Within LDA, full-Heusler Co2FeSi (biaxially strained by +2.25% in the (001) plane) is found to have a net spin moment of 1.15 μB/atom. When unstrained Co2FeSi (Fm-3m) is measured, the saturation moment per atom is 1.45 μB (polycrystal, 4.2 K, SQUID magnetometry).

Within PET-OMAD-S+D3(BJ) (machine-learned potential), Cs2RbTlPd2S4 [Cm] is found to have a cell volume per atom of 25.0 Å³ per atom.

Within TPSS, RuNi3Si8 (ruthenium nickel silicide) [Pm-3m] (under biaxial strain of +2.4% in the (001) plane, other dimensions fixed) is found to have a theoretical band gap E_g of 0.00 eV.

Within AK13, CsSbTeO6 [P312] is found to have a mean high-frequency relative permittivity of 2.712, a directionally averaged long-wavelength refractive index of 1.647 and a linear birefringence (e-ray index minus o-ray index) of -0.198.

Within r2SCAN, MgAlInS4 (magnesium aluminum indium sulfide) [P222] is found to have an average nearest-neighbor distance around Al (CN = 4) of 2.267 Å.

Sr3Ag2Mg2P4 (strontium silver magnesium phosphide) [P-3m1] (under biaxial strain of +2% in the (10-10) plane, other dimensions fixed) was studied in PBEsol, where its strain energy E_s equals 7.623 meV/atom and its average in-plane stress (tensile positive) equals 2.572 GPa.

Within HISS+SOC, the Au-Sn compound AuSn2 [Pnnm] is found to have a theoretical band gap E_g of 0.00 eV. Experimentally, AuSn2 (Pbca) has a band gap of 0 eV (a metal, no gap).

Within r2SCAN, the Mg-Sc-Zn compound MgScZn4 [Pmmm] is found to have a cell volume per atom of 16.8 Å³ per atom.

YTi2InC (yttrium titanium indium carbide) [P4/mmm] was studied in r2SCAN, where its theoretical band gap E_g equals 0.00 eV.

Within PBEsol, Ga2AlSb2As [Imm2] (remark: without LO-TO splitting) is found to have an ω_max(Γ) of 326 cm⁻¹.

In4Al2AsPSb4 [C2] was studied in PBEsol, where its cell volume per atom equals 29.8 Å³ per atom.

Within r2SCAN, Bi3GaO (bismuth gallium oxide) [Pm-3m] (remark: doubtful; without LO-TO splitting) is found to have an ω_max(Γ) of 80 cm⁻¹.